Within PET-MAD-S 1.6 (machine-learned potential), ordered CdS₀.₄Se₀.₂Te₀.₄ in R3m is found to have a mean atomic volume of 29.8 Å³ per atom. Within rev-vdW-DF2, 2H-WTe₂ in P6₃/mmc is found to have a mean atomic volume of 25.7 Å³ per atom. Within DFT (r2SCAN), ordered Ga₀.₂₅Al₀.₇₅P in Cc is found to have a mean atomic volume of 20.4 Å³ per atom. AlAs was studied in DFT (r2SCAN), where its mean atomic volume equals 22.9 Å³ per atom. In the lab, it shows a volume of 22.67 Å³/atom (diffraction). Al4SbPAs2 in Pm was studied in PBE+D3, where its mean atomic volume equals 24.3 Å³ per atom. ordered Sn₀.₂₅Ge₀.₂₅Si₀.₅O₂ in P1 was studied in rSCAN, where its mean atomic volume equals 16.7 Å³ per atom. ZrSnS₄ in Imma was studied in DFT-PBEsol, where its mean atomic volume equals 23.1 Å³ per atom. Within revPBE+D3, vacancy-ordered double perovskite Cs₂TeCl₆ is found to have a mean atomic volume of 34.6 Å³ per atom. Measurements on Cs2TeCl6 (Fm-3m) find a volume of 31.69 Å³/atom (diffraction). Within DFT-PBE, ScAlO₃ in R-3c is found to have a mean atomic volume of 9.7 Å³ per atom. In the lab, ScAlO3 (Pnma) shows a volume of 9.30 Å³/atom (diffraction). Within MACE-MPA-0 (machine-learned potential), SrCuO2 in Cmcm is found to have a mean atomic volume of 14.7 Å³ per atom. Within PET-MAD-S 1.6 (machine-learned potential), YB₂C₂ in P4/mbm is found to have a mean atomic volume of 10.4 Å³ per atom. Within DFT-PBEsol, YP in I4/mmm is found to have a mean atomic volume of 22.0 Å³ per atom. Experimentally, YP (Fm-3m) has a volume of 22.69 Å³/atom (diffraction).